We ran HSE06+D3(BJ) on monoclinic InSbSeTe₂ (space group C2/m) (remark: doubtful: the gap is so narrow that the bands may be crossed or inverted) and found that its theoretical minimum direct energy gap is 0.186 eV.

We ran TPSSh on triclinic antimony tribromide (space group P1̄) (external pressure of 1 GPa) and found that its theoretical minimum direct energy gap is 2.655 eV.

We ran DFT (r2SCAN) on tetragonal Ga₂GeMgN₄ (space group I4̄2m) (in the unit cell of MgAl₂GeN₄) and found that its theoretical minimum direct energy gap is 2.940 eV.

We ran hybrid DFT (HSE06) on tetragonal Br₅GaK₄ (space group I4) (ε_biax = +3% in the (001) plane, all other strains zero) and found that its theoretical minimum direct energy gap is 4.493 eV.

When tetragonal silver gallium oxide (space group I4̄2d) is calculated with hybrid DFT (HSE06), the theoretical minimum direct energy gap is 1.749 eV. Measurements on AgGaO2 (Pna21) find a band gap of 2.2 eV (powder).

We ran hybrid DFT (HSE06) on orthorhombic CdCu₂GeS₂Te₂ (space group Fmm2) and found that its theoretical minimum direct energy gap is 0.763 eV.

We ran DFT (r2SCAN) on orthorhombic Ca₂MgSe₃ (space group Immm) and found that its theoretical minimum direct energy gap is 3.175 eV.

We ran GW (G0W0@r2SCAN) on monoclinic ScSrTe₄Y (space group P2/m) (+0.8% equibiaxial strain in (001)) and found that its theoretical minimum direct energy gap is 1.772 eV.

We ran DFT (r2SCAN) on Mg3Zn3GeS8 (space group C2/m) and found that its theoretical minimum direct energy gap is 0.625 eV.

We ran TASK on KNaBaSn (space group F-43m) and found that its theoretical minimum direct energy gap is 1.919 eV.

We ran DD-RSH-CAM on hexagonal BrF₂Rb (space group P6₃/mmc) (applied [0001]–[11̄00] shear of +1.5%) and found that its theoretical minimum direct energy gap is 8.037 eV.

When spinel zinc gallate ([110] axis strained by +3%, remaining dimensions unchanged) is calculated with B1WC, the theoretical minimum direct energy gap is 3.935 eV.